Simulation summary

AM05 run on Zr10Al3Sb3 (P-62m), +1.2% (0001) biaxial strain finished: theoretical bandgap = 0.0 eV
GGA-PBEsol run on CaCd2P2 (P-3m1), uniaxially strained by +1.6% along [11-20] (remark: doubtful) finished: ⟨ε_∞⟩ = 12.30, mean long-wavelength refractive index = 3.508
DFT-LDA run on MoSn3Se8 (P-3m1) finished: average DOS within approximately ±0.4 eV of the Fermi level = 0.392 states/eV per atom
r²SCAN run on RuCoNi2Si8 (Cmmm) finished: average DOS within approximately ±0.4 eV of the Fermi level = 0.238 states/eV per atom
r²SCAN run on ZnLi (Pm-3m) finished: compression modulus = 39 GPa
PET-OMat-S+D3(BJ) (machine-learned potential) run on InGa3S4 (P3m1) finished: ΔE_f = -0.7 eV atom⁻¹
GFN1-xTB (tight binding) run on TaW2MoS8 (P-6m2) (remark: without LO-TO splitting) finished: top zone-centre optical mode = 443 1/cm
GGA-PBEsol run on LaYO3 (P3m1), at 5 GPa finished: static ε_r = 19; vs measured: LaYO3 (Pnma): static permittivity 29 (film, La2O3 and Y2O3 combined 1:1)
GGA-PBE run on Cr5NiTe6 (P-3m1) finished: ΔE_f = -0.1 eV atom⁻¹
MACE-MPA-0 (machine-learned potential) run on fcc Fe (Fm-3m) (remark: not the ground state) finished: atomic volume = 10 Å³ per atom; vs measured: volume 11.58 Å³/atom (diffraction)
GGA-PBE run on cubic perovskite BaRuO3 (Pm-3m), +2% uniaxial strain along [111] (remark: doubtful) finished: magnetic moment = 0.3 Bohr magnetons per atom; vs measured: unstrained BaRuO3 (3C cubic perovskite, Pm-3m): saturation moment per atom 0.16 μB
MACE-MPA-0 (machine-learned potential) run on Zr2CN (P4/mmm), uniaxially strained by +1.5% along [001] (remark: without LO-TO splitting) finished: top zone-centre optical mode = 406 1/cm